We ran HISS on FeCrV2 (Fm-3m, #225) (remark: without LO-TO splitting) and found that its ω_max(Γ) is 343 cm⁻¹.

When GaAu2Sr (C2/m, #12) (with the lattice vectors of SrCu2Ga) is calculated with DFT-HSE06 (remark: without LO-TO splitting), the ω_max(Γ) is 217 cm⁻¹.

When ZnCdSSe (Cm) is calculated with DFT-PBEsol (remark: without LO-TO splitting), the ω_max(Γ) is 299 cm⁻¹.

When scheelite-type VLuO4 (at 10 GPa) is calculated with DFT-r2SCAN (remark: without LO-TO splitting), the ω_max(Γ) is 873 cm⁻¹. In the lab, VLuO4 (I41/a) at ambient pressure shows a highest zone-centre phonon of 830 cm⁻¹ (Raman).

When AlCdPSe (R3m, #160) is calculated with DFT-r2SCAN (remark: without LO-TO splitting), the ω_max(Γ) is 404 cm⁻¹.

When B19 PtV (+1.6% strain along the [010] axis, no transverse cell relaxation) is calculated with MACE-MPA-0 (machine-learned potential) (remark: without LO-TO splitting), the ω_max(Γ) is 208 cm⁻¹.

When GaIn3AsPSb2 (Cm, #8) (-1.5% biaxial strain in (001), no Poisson relaxation) is calculated with DFT-r2SCAN (remark: without LO-TO splitting), the ω_max(Γ) is 346 cm⁻¹.

When RuCr4 (I4/m, #87) is calculated with DFT-PBEsol (remark: without LO-TO splitting), the ω_max(Γ) is 308 cm⁻¹.

When NiHf (P4/nmm, #129) is calculated with HISS (remark: without LO-TO splitting), the ω_max(Γ) is 193 cm⁻¹.

We ran DFT (LDA) on Cu2LiSi (Fm-3m, #225) (at 15 GPa) (remark: without LO-TO splitting) and found that its ω_max(Γ) is 520 cm⁻¹.

We ran DFT-HSE06 on Au3Ag (Pmm2) (at 1.5 GPa) (remark: without LO-TO splitting) and found that its ω_max(Γ) is 156 cm⁻¹.

When CdAuNiSr (R3m, #160) (biaxially strained by +1.5% in the (11-20) plane) is calculated with SevenNet-l3i5 (machine-learned potential) (remark: without LO-TO splitting), the ω_max(Γ) is 171 cm⁻¹.